Computed values

Sn2Nb2O7 [C2/m] was studied in DD-RSH-CAM+SOC, where its theoretical band gap equals 2.95 eV. Experiment gives Sn2Nb2O7 (Fd-3m) a band gap of 2.3 eV (powder, diffuse reflectance absorption edge).